First-principles data

Calculations on rhombohedral AlIn₂N₅Y₂ (R3̄m, no. 166) with DFT (PBEsol) yield a volume per atom of 12.4 Å³ per atom. With WC, we obtain for K2Al2SeS3 (P1) a volume per atom of 30.9 Å³ per atom. With rev-vdW-DF2, we obtain for orthorhombic Br₄Na₂Pb (Cmmm, no. 65) a volume per atom of 31.7 Å³ per atom. With MACE-MPA-0 (machine-learned potential), we obtain for NiAgCu3Al2 (Cm) a volume per atom of 13.2 Å³ per atom. With MACE-MPA-0 (machine-learned potential), we obtain for monoclinic As₂CaO₈Sn (C2/m, no. 12) a volume per atom of 14.5 Å³ per atom. Calculations on tetragonal N₄SiSnZn₂ (I4̄, no. 82) (+2% equibiaxial strain in (001)) with MACE-MPA-0 (machine-learned potential) yield a volume per atom of 12.4 Å³ per atom. With rVV10, we obtain for rhombohedral Br₃Si (R3̄, no. 148) (under 2 GPa) a volume per atom of 29.0 Å³ per atom. Experimentally, Br3Si (C2/m) at ambient pressure has a volume of 33.76 Å³/atom (173 K, diffraction). Calculations on monoclinic Al₂As₄Ca₃ (C2/c, no. 15) with PET-OMat-S (machine-learned potential) yield a volume per atom of 24.6 Å³ per atom.